Computed values

Cd2Zn2Se3Te in C2; HSE06 hybrid DFT; computed widest gap near the Fermi level: 1.751 eV; computed gap between filled and empty levels: 1.751 eV
scandium indium selenide (Sc2InSe) in R-3m, #166; DFT-LDA; density of states within about 0.4 eV of the Fermi level: 0.532 states/eV per atom
intermetallic Nb5Mo4(110) in I4/mmm, #139, film thickness 13.6 Å; HSE03; computed band gap: 0.00 eV
MgZnTe2 in Pna21, (100) surface, 11.4 Å film; HSE06 hybrid DFT; surface energy: 0.28 J/m2
scandium rhodium germanide (ScRhGe) in Pnma, #62, Sc-site Ti, site fraction 1/8; WC; density of states within about 0.4 eV of the Fermi level: 0.549 states/eV per atom
intermetallic MnFe4Ni in Amm2, #38; DFT (PBEsol); volume: 10.9 Å³/atom
CaAg2GeF8 in Cmmm, #65; HISS (remark: doubtful); hole mass (harmonic mean over directions): 7.351 m_e
Cd3ZnSeTe3 in Pmm2; DD-RSH-CAM; computed widest gap near the Fermi level: 1.794 eV; computed gap between filled and empty levels: 1.794 eV
intermetallic MgLi3 in Pm-3m, #221, Li-site Pb, site fraction 1/24; HSE06 hybrid DFT (remark: doubtful); substitution energy: -1.27 eV
barium tin bismuth oxide (Ba3Sn2BiO9) in P-3m1, #164; HSE06 hybrid DFT; density of states within about 0.4 eV of the Fermi level: 0.076 states/eV per atom
Al5BN3As3 in P3m1, #156, neutral B on the Al site (site 1 of 5), 48-atom supercell; DFT-LDA; density of states within about 0.4 eV of the Fermi level: 0.118 states/eV per atom
iridium boride (Ir2B3) in P63/mmc, #194, neutral interstitial O, Ir-rich limit, 70-atom supercell; optB88-vdW (remark: doubtful: it includes the strain energy of another functional's geometry); formation energy: 1.11 eV
rhodium palladium arsenide (RhPdAs), slab model of the (100) surface, ~8 Å thick, indexed on the ordered crystal's axes, outermost Rh replaced by Co; DFT (PBEsol); density of states within about 0.2 eV of the Fermi level: 0.712 states/eV per atom; spin polarisation near the Fermi level: -3.70 %; largest spin moment on one atom: 0.226 μB
PuAl3 in Pm-3m; DFT (PBEsol) (remark: not the ground state); density of states within about 0.4 eV of the Fermi level: 1.626 states/eV per atom; spin polarisation near the Fermi level: 68.56 %; largest spin moment on one atom: 4.756 μB
SnSeTe in Pnma, #62, Sn-site Bi, site fraction 1/8; DFT (PBEsol); density of states within about 0.4 eV of the Fermi level: 0.342 states/eV per atom
güggenite (MgCu2O3), Cu-site Na, doped with 12.5% sodium; BEEF-vdW; density of states within about 0.4 eV of the Fermi level: 0.362 states/eV per atom
intermetallic ZnCu in Fd-3m, #227; r2SCAN+SOC; density of states within about 0.4 eV of the Fermi level: 0.261 states/eV per atom
B1 ThC; HSE06 hybrid DFT; computed band gap: 0.00 eV [experiment: band gap = 0 eV (a metal, no gap)]
La3PAs2 in Immm, (001) surface, 12.9 Å film; HSE06 hybrid DFT (remark: doubtful: this k-mesh is coarse for a metal); ionization potential: 3.62 eV
InGa5P6 in Pm, neutral Ga vacancy (site 2 of 5), 24-atom cell; r2SCAN+D3(BJ)-ATM (remark: doubtful: the moment doesn't fit the electron count, so bands are partly filled on this k-mesh); net spin moment of the cell: 1.469 μB; largest spin moment on one atom: 0.279 μB
intermetallic CuBi, free-standing 2D crystal; r2SCAN+SOC; work function: 3.75 eV
K2CuNbSe4 in Fddd; HSE06 hybrid DFT; lattice constant a: 5.773 Å; lattice constant b: 13.78 Å; lattice constant c: 24.27 Å; density: 3.788 g/cm³; mean distance to the nearest neighbour: 2.687 Å; shortest distance between two atoms: 2.402 Å [experiment: a = 5.745, b = 13.444, c = 23.907 Å (on the paper's own axes)]
KAgCO3 in Ibca, #73, C-site Si, site fraction 1/4; r2SCAN meta-GGA; computed widest gap near the Fermi level: 2.486 eV; computed gap between filled and empty levels: 2.486 eV
ZnIn3AsSe4 in P1, #1; DFT (PBEsol); computed widest gap near the Fermi level: 0.739 eV; computed gap between filled and empty levels: 0.739 eV
HfTiNbPd in P4mm, (110) surface, 9.2 Å film; HSE06 hybrid DFT; computed band gap: 0.00 eV
intermetallic Mn2CoNi5 in P4/mmm, #123; PBEsol+DMFT; largest lasting moment of a d shell in the paramagnet: 3.448 μB; largest instantaneous moment of a d shell: 3.626 μB
Y2NiIn in P4/mmm, (110) surface, 9.6 Å film; r2SCAN meta-GGA (remark: doubtful); density of states within about 0.2 eV of the Fermi level: 0.589 states/eV per atom
ordered Zr0.5Ti1.5Ge in I4mm, #107, neutral missing Zr atom, pure-element reservoirs, 30-atom supercell; r2SCAN+SOC (remark: doubtful: it includes the strain energy of another functional's geometry); formation energy: 4.13 eV
ordered Mg1.5Zn0.5GeO4 in R-3m, #166, Ge-site Sb, site fraction 1/4; r2SCAN meta-GGA; net spin moment of the cell: 0.905 μB; largest spin moment on one atom: 0.183 μB
zirconium silicide (Zr2Si) in I4/mcm, #140, Si-site Cr, site fraction 1/8; HSE06 hybrid DFT; substitution energy: 5.14 eV
ordered GeS0.375Se0.375Te0.25 in Cm, #8; r2SCAN+rVV10; volume: 24.3 Å³/atom
scandium manganese germanide (ScMnGe) in P4/nmm, #129, (001)-oriented surface, film thickness 6.7 Å; DFT (PBEsol); mean distance to the nearest neighbour: 2.561 Å; distance between the film's outermost nuclei: 4.214 Å; shortest distance between two atoms: 2.480 Å